Simulation summary

formula & space group & case & theory & remark & result & observed \\
\hline
rutile TiO$_2$ & - & (110) surface, film thickness 16.2 Å & DFT (LDA) & - & conduction band minimum below the vacuum level 6.0 eV & TiO2 (rutile, P42/mnm): electron affinity 3.9 eV (approximate) \\
Si$_3$CGe$_2$ & Cm, no. 8 & - & DFT (LDA) & - & mean density of states in a window of roughly ±0.4 eV centred on E$_F$ 0.136 states/eV per atom & - \\
Mg5Se2Te3 & C2/m & - & DFT-r2SCAN & - & smallest interatomic separation 2.703 angstrom & - \\
ordered Mg$_{0.75}$Zn$_{0.25}$S & P4/mmm, no. 123 & (110) surface, film thickness 12.7 Å & HSE06@PBE & - & ionisation energy 5.9 eV & - \\
ordered In$_{0.75}$Ga$_{0.25}$N & Pm, no. 6 & neutral vacancy on the Ga sublattice, 32-atom supercell & optB88-vdW & - & net spin magnetic moment per cell 2.999 μ_B; largest on-site spin moment 0.649 μ_B & - \\
PdPtGe$_2$ & Pmc2$_1$, no. 26 & (010) surface, film thickness 6.1 Å & DFT-PBEsol & - & nearest-neighbor distance averaged over all atoms 2.447 angstrom; extent of the slab's atomic coordinates along the surface normal 4.720 angstrom; smallest interatomic separation 2.408 angstrom & - \\
PrCdMg$_2$ & Fm$\bar{3}$m, no. 225 & - & DFT-PBE & - & bulk modulus B 37 GPa & - \\
Ti$_5$Ge$_3$ & P6$_3$/mcm, no. 193 & neutral H interstitial, 32-atom supercell & DFT (LDA) & - & mean density of states in a window of roughly ±0.4 eV centred on E$_F$ 0.737 states/eV per atom & - \\
AgP$_2$VSe$_6$ & C2, no. 5 & sheet, 1 monolayer & r2SCAN+D3(BJ) & - & largest on-site spin moment 1.955 μ_B & - \\
WMoSe2Te2 & Cm & sheet, 2 layers & HSE06@PBE & - & calculated band gap 1.5 eV & - \\
Al$_2$Ru$_3$Y & P6/mmm, no. 191 & substitutional Sb on the Al site, substituted fraction x = 1/12 & DFT-PBE & doubtful: the average over energy may be far from the value at the Fermi level itself, and can even change the other way & mean density of states in a window of roughly ±0.4 eV centred on E$_F$ 1.094 states/eV per atom & - \\
MnB$_2$ & P6/mmm, no. 191 & - & DFT (LDA) & - & mean density of states in a window of roughly ±0.4 eV centred on E$_F$ 0.317 states/eV per atom; largest on-site spin moment 2.005 μ_B & ordered moment 2.6 μB (powder, for Mn, neutron diffraction) \\
In3Ga3Se5Te & Cm & sheet, 1 layer & PBE0@PBE & - & calculated band gap 3.0 eV & - \\
SnAlMg$_6$ & P$\bar{6}$m2, no. 187 & substitutional Ag on the Mg site (site 2 of 2), substituted fraction x = 1/18 & DFT-r2SCAN & - & substitution energy 0.0 eV & - \\
RhLaSi$_3$ & I4mm, no. 107 & (100) surface, film thickness 6.4 Å & rev-vdW-DF2 & doubtful: it includes the strain energy of another functional's geometry & surface formation energy 1.3 J m-2 & - \\
BiCuOTe & P4/nmm, no. 129 & (100) surface, film thickness 8.0 Å & PBE+rVV10L & doubtful: it includes the strain energy of another functional's geometry & surface formation energy 0.5 J m-2 & - \\